Computed values

quaternary Heusler CrFeCoGe was studied in PBEsol, where its volume equals 11.2 Å³ per atom.
Within HSE06, CoBiS (Pmn2$_{1}$) is found to have a volume of 18.1 Å³ per atom.
MgCd$_{3}$Hg$_{2}$Te$_{6}$ (P3m1) (+3.6% uniaxial strain along [1-100]) was studied in r2SCAN+D4, where its calculated band gap equals 0.35 eV.
ordered Cd$_{0.5}$Mg$_{0.5}$S$_{0.75}$Se$_{0.25}$ (Pmm2) was studied in PBEsol, where its static dielectric constant equals 8.2.
Within MACE-MPA-0 (machine-learned potential), NaPVO4 (I-4) (on the lattice of NaBVO4) (remark: without LO-TO splitting) is found to have a highest zone-center phonon of 1065 cm⁻¹.
HfGe (Fm-3m) was studied in TM, where its formation energy equals -0.67 eV per atom.
sulfur (S) (Cmcm) was studied in HSE06+D3, where its volume equals 25.8 Å³ per atom. When S (Fddd) is measured, the volume is 26.15 Å³/atom (293 K, diffraction).
Within HSE06, Ta$_{4}$Pt (Fmmm) is found to have a volume of 17.4 Å³ per atom.